DFT results

formula	space group	case	theory	remark	result	experiment
Ta3Hg	P4/nmm	-	r²SCAN	-	ΔEf 0.1 eV/atom	-
cubic Ti3SnO	Pm-3m	(3 1 0) slab	r2SCAN+rVV10	-	surface formation energy 1.6 J m-2	-
triclinic ErY2CuO6	P-1	(1 -1 0) slab	r²SCAN	4f levels left out	valence band maximum below the vacuum level 6.1 eV	-
hexagonal Ru3Be	P63/mmc	(0001) slab	r²SCAN	-	surface formation energy 2.2 J m-2	-
CuAu-I-type MnPd	-	-	r²SCAN	-	net magnetic moment μ 0.0 μB per atom	-
tetragonal CoNi2Al3Si4	I4/mmm	-	r²SCAN	-	net magnetic moment μ 0.0 μB per atom	-
cubic Cs2NaBiBr6	Fm-3m	-	r2SCAN+rVV10	-	B0 20 GPa	-
trigonal CsCu3O2	P-3m1	(0001) slab	r2SCAN+rVV10	-	surface formation energy 0.4 J m-2	-
monoclinic Cs2NaYBr6	P21/c	(0 0 1) slab	r²SCAN	-	surface formation energy 0.2 J m-2	-
rhombohedral Zr6Al6Sn2C9	R-3m	spin-restricted	r2SCAN+rVV10	-	computed bandgap energy 0.0 eV	-
monoclinic Sc4Ta2C5	Cm	-	r²SCAN	-	cell volume per atom 13 Å³ per atom	-
orthorhombic Sr3Ir8Ge7Si	Amm2	(0 0 1) slab	BEEF-vdW, on RPBE's structures	-	E_ads(H) from BEEF-vdW 0.32 eV; BEEF-vdW adsorption energy of CO -0.08 eV; BEEF-vdW adsorption energy difference E_ads(H) − E_ads(CO) 0.40 eV	-
Ba8ScHf3Ta4O24	Pm-3m	-	r²SCAN	-	computed bandgap energy 0.0 eV	-
monoclinic Na6(BO4)(BO3)	Pc	-	r²SCAN	-	self-trapped hole (STH) level above Ev 3.37 eV; self-trapped hole (STH) binding energy 1.62 eV	-
Ta6NbPdSe	P4/nmm	-	rev-vdW-DF2	-	cell volume per atom 18 Å³ per atom	-
orthorhombic ThU3C4	Cmmm	(0 1 0) slab	r²SCAN	-	surface formation energy 1.2 J m-2	-
tetragonal thallium indium selenide	I4/mcm	-	r2SCAN+rVV10	-	cell volume per atom 28 Å³ per atom	volume = 27.90 Å³/atom (diffraction)
triclinic LiZn6NbMo16O56	P1	-	r²SCAN	-	ΔEf -2.0 eV/atom	-
inverse Heusler Fe2CoGe	-	-	r²SCAN	-	cell volume per atom 12 Å³ per atom	-
rhombohedral ScTlB	R-3m	(0001) slab	r²SCAN	-	surface formation energy 0.6 J m-2	-
trigonal NaHf3Zr6Al6C12Bi2	P-3m1	-	r²SCAN	-	net magnetic moment μ 0.0 μB per atom	-
tetragonal ScTaN	P4/nmm	-	HSEsol	-	net magnetic moment μ 0.0 μB per atom	-
tetragonal Ba6Ti4O13(O2)	P4/nmm	-	r2SCAN+rVV10	-	ΔEf -3.3 eV/atom	-
tetragonal TaNi2Pd	P4mm	-	r²SCAN	-	density 12.81 g/cm3; energy relative to competing phases 42 meV per atom; atomization energy per atom 5.69 eV/atom; Fermi-level density of states 0.39 per eV per atom	-